crystal & symmetry & case & functional & remark & result & observed \\
\hline
Ru$_{4}$Al$_{3}$Sn & Pmmm & keeping the Ru$_{4}$Al$_{3}$Ge lattice & GGA-PBEsol & - & electrical resistivity at 300 K 8.8 micro-ohm cm & - \\
AlHBr & Immm & keeping the TlHBr lattice & GGA-PBEsol & - & lowest optical phonon frequency at Γ (imaginary shown as negative) -160.4 cm^-1; ε$_{∞}$ (isotropic average) 4.737; directionally averaged long-wavelength refractive index 2.176 & - \\
MgCdZn$_{2}$S$_{4}$ & Cm & (001) biaxial strain, ε = +0.8% & r²SCAN & - & mean atomic volume 21.8 Å^3/atom & - \\
Ag$_{5}$InGe & P4/mmm & - & GGA-PBEsol & - & D(E) averaged from about 0.2 eV below to about 0.2 eV above E$_{F}$ 0.342 states/eV per atom & - \\
Sn$_{3}$SiGe$_{4}$ & Cm & +3% strain along [001], no Poisson relaxation & AM05 & - & D(E) averaged from about 0.2 eV below to about 0.2 eV above E$_{F}$ 0.111 states/eV per atom & - \\
NiAu$_{2}$Zn$_{3}$ & P4/mmm & - & WC & - & formation energy -0.26 eV/atom & - \\
RbNaZn$_{2}$P$_{2}$ & P4mm & - & r2SCAN+D4 & doubtful & ε$_{∞}$ (isotropic average) 7.485; directionally averaged long-wavelength refractive index 2.736 & - \\
V5RuSi2 & P-4m2 & on the lattice of V5RuGe2 & LDA & - & calculated VBM–CBM gap 0.00 eV & - \\
CsTlCuAgBr$_{3}$Cl & P1 & - & PET-MAD-S 1.6 (machine-learned potential) & - & transverse elastic wave velocity in the polycrystal 0.944 km s⁻¹; Debye temperature derived from elastic moduli 96.67 K & - \\
LaNiSiN & P4/nmm & - & LDA & - & formation energy -1.26 eV/atom & - \\
Ba$_{2}$LaTaO$_{6}$ & R-3 & - & LDA & - & formation energy -3.49 eV/atom & - \\
Bi$_{2}$S$_{2}$Te & C2/m & - & r2SCAN+D3(BJ) & - & shortest center-to-vertex distance in the S coordination polyhedron 2.748 Å; first-shell S bond distance (max.) 2.749 Å & - \\
Cd$_{4}$HgS$_{4}$Te & I-4m2 & - & Stillinger-Weber (force field) & - & isotropic shear modulus μ (Hill approximation) 31.15 GPa; Hill-averaged Young's modulus 79.33 GPa; stiffness matrix element C11 100.2 GPa; stiffness matrix element C12 31.38 GPa; stiffness matrix element C13 42.33 GPa; stiffness matrix element C33 92.46 GPa & - \\
SrCu & R-3m & - & r²SCAN & - & a 4.288 Å; c-axis length 23.47 Å; mass per unit volume 4.030 g/cm³; mean nearest-neighbor separation 2.830 Å; shortest center-to-vertex distance in the Sr coordination polyhedron 3.185 Å; first-shell Sr bond distance (max.) 3.191 Å & - \\
ScLu2AlO6 & C2/m & - & MACE-MPA-0+D3(BJ) (machine-learned potential) & - & isotropic shear modulus μ (Hill approximation) 45.71 GPa; Hill-averaged Young's modulus 126.3 GPa; polycrystalline Poisson's ratio ν (Hill average) 0.381; isotropic aggregate V$_{P}$ 5.530 km s⁻¹; transverse elastic wave velocity in the polycrystal 2.423 km s⁻¹; Debye temperature derived from elastic moduli 365.8 K & - \\
GaAl$_{3}$As$_{2}$P$_{2}$ & P3m1 & - & r²SCAN & - & lowest optical phonon frequency at Γ (imaginary shown as negative) 58.80 cm^-1 & - \\
NaO$_{2}$F$_{2}$ & C2/m & - & WC & - & formation energy -1.06 eV/atom & - \\
TaRh2B4 & Immm & - & PET-OMat-S (machine-learned potential) & - & mean atomic volume 9.6 Å^3/atom & - \\
BeZn$_{4}$SeTe$_{4}$ & R3m & - & AM05 & doubtful: it includes the strain energy of another functional's geometry & formation energy -0.42 eV/atom & - \\
Ti4IrZn3 & P4/mmm & - & PBEsol+DMFT & - & largest persistent d-electron local moment in the paramagnet 0.196 Bohr magnetons; maximum short-time (τ = 0) d-shell moment 1.700 Bohr magnetons; quasiparticle mass renormalization 1.221 & - \\
Co$_{2}$PtNiAlSi & I2$_{1}$2$_{1}$2$_{1}$ & - & HISS & - & D(E) averaged from about 0.4 eV below to about 0.4 eV above E$_{F}$ 0.446 states/eV per atom; mixing energy relative to Co$_{2}$PtNiSi$_{2}$ and Co$_{2}$PtNiAl$_{2}$ in the P-4m2 structure 212.5 meV/atom & - \\
Ra$_{3}$SrS$_{4}$ & Cmmm & - & TASK & doubtful & hole conductivity effective mass (directional harmonic mean) 0.791 m0 & - \\
cubic TiC & - & uniaxial [110] strain of +1.5% & HSE & - & mean atomic volume 10.1 Å^3/atom & unstrained TiC (Fm-3m): volume = 10.13 Å³/atom (diffraction) \\
Sc$_{3}$ZnAl$_{2}$ & P4/mmm & (110) biaxial strain, ε = -1.5% & r²SCAN & - & mean atomic volume 18.5 Å^3/atom & - \\